DFT results

At the r²SCAN level, the (001) face of scandium iridium oxide (Sc₂IrO₆) (space group P4₂/mnm) (14.0 Å thick layer) shows a N(E) within ~0.2 eV of EF of 0.722 states/eV per atom.
According to HSE, the (110) face of RuRhPt₂Al₄ intermetallic (space group P4mm) (10.9 Å thick layer) (remark: doubtful: it includes the strain energy of another functional's geometry) has a γ_surf of 1.7 J m-2.
At the r²SCAN+D3(BJ) level, ZrCl₂I₂ (space group C2/c) shows a computed band gap of 2.4 eV.
According to BEEF-vdW, SnGeAs₄Te₈ (space group C2/m) (remark: doubtful) has a mh* (harmonic average over directions) of 0.173 m_0.
According to r²SCAN50, pyrochlore lutetium stannate has a computed largest gap near EF of 7.789 eV and a computed occupied-unoccupied gap of 7.789 eV.
According to GGA-PBEsol, a neutral Ta interstitial in NaTaN2 (space group I-42d) (32-atom cell) (remark: doubtful: the moment doesn't fit the electron count, so bands are partly filled on this k-mesh) has a net μ_spin per cell of 0.557 μB and a maximum spin magnetic moment on a single atom of 0.057 μB.
According to WC, Zn substituting for In (Zn_In) (6-fold site) in indium bismuth sulfide (In₃Bi₃S₈) (space group R3̄m) (substitution level 1/6) (remark: doubtful: it includes the strain energy of another functional's geometry) has a substitution energy E_sub of -0.1 eV.
At the r²SCAN level, double perovskite Ba₂DySbO₆ shows a volume per atom of 15 Å^3/atom. As measured, Ba2DySbO6 (Fm-3m) has a volume of 14.98 Å³/atom (diffraction).
At the HSE level, a neutral Ge vacancy defect (Vac_Ge) in strontium ruthenium germanide (SrRuGe₃) (space group P6₃/mmc) (30-atom cell, chemical potentials of the pure elements) (remark: doubtful: it includes the strain energy of another functional's geometry) shows a ΔEf of 1.9 eV.
At the HSE level, Pd substituting for Ru (Pd_Ru) in calcium ruthenium oxide (Ca₂Ru₂O₇) (space group I4₁/amd) (substitution level 1/8) (remark: doubtful: the cells may differ in a second way, such as a distortion that only some of them made, so their differences needn't come from the stated change) shows a substitution energy E_sub of 1.6 eV.
At the DFT-LDA level, Sc₅Si₂Te (space group Fmmm) shows a N(E) within ~0.4 eV of EF of 1.249 states/eV per atom.
According to rVV10, niobium molybdenum tungsten selenide (NbMoWSe₆) (space group Cm) has a N(E) within ~0.4 eV of EF of 0.420 states/eV per atom and an enthalpy of mixing ΔH_mix from the Cm end members NbMo₂Se₆ and NbW₂Se₆ of -0.775 meV atom⁻¹.